Simulation summary

DFT (LDA) predicts that pyrite-type NiS2 (Pa-3) has a cell parameter a of 5.469 Å. Experiment gives NiS2 (Pa-3) a = 5.688 Å (powder). revTPSS predicts that ThSi2 (P6/mmm) has a cell volume per atom of 20.0 A^3/atom. Experiment gives ThSi2 (P6/mmm) a volume of 20.38 Å³/atom (diffraction). HSE06+D3 gives FeAl (Pm-3m) an E_form of -0.20 eV per atom. Experimentally, FeAl (Pm-3m) has a formation enthalpy of -50 kJ/mol (thermochemical measurement). PBE+U predicts that Cr2O3 (R-3c) has a spin moment per Cr atom of 2.43 Bohr magnetons. As measured, it has an ordered moment of 2.76 μB (for Cr, extrapolated to 0 K). PBE0 predicts that bixbyite-type Tm2S3 has a cell parameter a of 12.498 Å. In experiments on Tm2S3 (Ia-3), a = 12.449 Å (θ, Mn2O3 type). optB88-vdW predicts that barite-type BaCrO4 has a cell volume per atom of 15.4 A^3/atom. When it is measured, the volume is 15.38 Å³/atom (diffraction). LAK gives rhombohedral B4C (R-3m) a bulk modulus B of 231 GPa. As measured, it has a bulk modulus of 255 GPa. DFT-PBE gives chalcopyrite ZnSnAs2 a cell parameter a of 5.938 Å and a c of 11.919 Å. Measurements on it find a = 5.851, c = 11.703 Å (experimental value quoted from earlier work). revPBE predicts that stibnite Sb2S3 (Pnma) (remark: it relaxed far from the starting structure) has a cell parameter a of 15.580 Å, a b of 3.888 Å and a c of 11.357 Å. When it is measured, a = 11.33, b = 3.83, c = 11.25 Å (diffraction, on the paper's own axes). B3LYP predicts that Ruddlesden-Popper Ba3Zr2S7 (P42/mnm) has a theoretical direct band gap of 2.20 eV. Measurements on it find a band gap of 1.28 eV (single crystal, 295 K, photoluminescence peak). HSEsol gives B20 FeGe (P213) a theoretical energy band gap of 0.00 eV. Measurements on FeGe (P213) find a band gap of 0 eV (a metal, no gap). r²SCAN-L predicts that rock-salt KBr (Fm-3m) has a cell volume per atom of 35.4 A^3/atom. As measured, it has a volume of 35.69 Å³/atom (diffraction). vdW-DF3-opt2 predicts that thio-LISICON Li4GeS4 has an E_form of -1.13 eV per atom. revPBE gives zinc-blende CuCl (F-43m) an ε_inf of 4.96. As measured, CuCl (F-43m) has an electronic permittivity of 3.57 (square of refractive index). DFT-PBEsol gives Ti4O7 (P-1) an E_form of -3.07 eV per atom. When Ti4O7 (P-1) is measured, the formation enthalpy is -3389.6 kJ/mol (298 K). CAM-B3LYP predicts that ThOTe (P4/nmm) (on the r2SCAN structure) (remark: it relaxed far from the starting structure) has a theoretical direct band gap of 4.07 eV. Experimentally, it has an optical gap of 1.45 eV (at an unstated temperature, by optical absorption, on a single crystal). revPBE predicts that RbY(TeO3)2 (Pnma) has a theoretical energy band gap of 3.53 eV. r²SCAN0 gives Pb4(BO3)2(SO4) (P21/c) (on the r2SCAN structure) a theoretical direct band gap of 5.38 eV. In the lab, it shows a band gap of 4.03 eV (monoclinic). r²SCANh gives Bi2MnTe4 (R-3m) a spin moment per Mn atom of 4.58 Bohr magnetons. Measurements on it find an ordered moment of 4.04 μB (for Mn, 10 K, neutron powder diffraction). LAK gives La3Ni (Pnma) a cell volume per atom of 33.7 A^3/atom. PBE0 gives Ti3AlC2 (P63/mmc) a cell parameter a of 3.055 Å and a c of 18.502 Å. Experiment gives it a = 3.075, c = 18.578 Å. B3LYP gives V4O7 (P-1) (remark: in its own antiferromagnetic order) a total magnetic moment per atom of 0.00 Bohr magnetons per atom. G0W0@PBE predicts that Ag2In2GeSe6 (Cc) (on the r2SCAN+rVV10 structure) has a theoretical energy band gap of 1.26 eV. Experiment gives Ag2In2GeSe6 (Cc) a band gap of 1.62 eV (100 K, optical absorption edge). PBE+D3 predicts that zircon-type EuVO4 has a cell parameter a of 7.273 Å and a c of 6.386 Å. Experimentally, it has a = 7.21, c = 6.36 Å (powder XRD).